Simulation summary

Formula  Space group  System  experiment  Functional  Remark  Computed smallest direct gap [eV]
BaSrHf₂O₆  P4/mmm  +2% uniaxial strain along [110], other dimensions held  -  HSE06@PBE  doubtful: the cells may differ in a second way, such as a distortion that only some of them made, so their differences needn't come from the stated change  5.529
SnWO₅  I4mm  at 6 GPa  -  r²SCAN  -  2.971
cubic perovskite LaAlO₃  -  -1.5% uniaxial strain along [110]  unstrained LaAlO3 (R-3c): band gap = 5.6 eV (single crystal, optical measurement)  GW (G0W0@PBE)  -  4.774
Al₄PSb₃  Pmm2  -  -  PBE0  -  2.067
wurtzite BeO  P6₃mc  +0.8% uniaxial strain along [0001]  unstrained BeO (wurtzite, P63mc): band gap = 10.6 eV  GGA-PBEsol  -  7.417
GaAl₂P₂As  Cm  +1% biaxial strain in the (001) plane  -  HSE06@PBE  -  2.191
In3AlN4  Pm  -  -  WC  -  0.324
α-quartz SiO2  P3121  -0.75% biaxial strain in the (0001) plane  unstrained SiO2 (P42/mnm): optical gap = 8.75 eV (single crystal, 290 K, optical absorption threshold)  HSE06+D3(BJ)  -  7.759
Sn₂GeSi₅  Cmm2  -  -  rSCAN  -  0.387
RbSrInP₂  P4̄m2  -  -  GGA-PBE  -  0.574
TlScS₂  P6₃/mmc  -1% biaxial strain in the (0001) plane  -  HSE  -  2.641
Ge₄S₂SeTe  Pm  +3% biaxial strain in the (001) plane, other dimensions held  -  GW (G0W0@PBEsol)  -  1.142
HgZn₄S₅  R3m  -  -  r²SCAN  -  1.394
Pb₂SnTiO₆  P4/mmm  -  -  mBJ  -  2.384
SnO₂  -  two-dimensional crystal  -  r²SCAN  -  3.979
cubic Rb₂SnBr₆  -  -  -  GW (G0W0@PBE)  -  3.058
ZrSnO₄  Cmmm  -  -  GW (G0W0@LDA)  -  3.915
TiSn₃S₇Te  R3m  -  -  HSE  -  0.807
Ti2CO2  I-4m2  -  -  BLYP  -  1.162
InAlO₃  R32  on the lattice of GaAlO3  -  HSE06@PBE  -  5.791
chalcopyrite CuGaTe₂  I4̄2d  -  band gap = 1.23 eV (chalcopyrite)  PBE0  -  1.928
InB₅N₆  P6̄2m  -  -  HSE  -  4.527
GeSb2Te4  -  sheet  -  WC  -  0.852
CdZn₃S₄  Pm  -  Cd0.25Zn0.75S (alloy, P63mc): band gap = 3.2 eV (film, optical absorption)  LDA+SOC  -  1.542
GaB3N3P  Cm  -  -  vdW-DF-C09  -  1.242
AlInN2  R3m  -  Al0.5In0.5N (alloy, wurtzite, P63mc): optical gap = 2.56 eV (film, sputtered on sapphire, degenerate n-type 10^20-10^21 cm-3, Burstein-Moss shifted)  GGA-PBEsol  -  0.803
SnTi2O6  C222  on the lattice of GeTi2O6  -  r²SCAN  -  4.164
Si₂GeO₆  C2  -  -  vdW-DF-C09  -  4.500
Al₂NP  P3m1  -  -  PBE0  -  0.888
Ga₃AlO₆  Cm  -2% uniaxial strain along [001]  Al0.5Ga1.5O3 (alloy, monoclinic beta, C2/m): band gap = 5.15 eV (film, XPS energy loss onset)  HSE06@PBE  -  4.521
Sb₂STe₂  R3m  -  -  GW (G0W0@PBE)  -  0.610
Ga₂AlAs₃  P3m1  +0.8% biaxial strain in the (0001) plane  -  GGA-PBE  -  0.400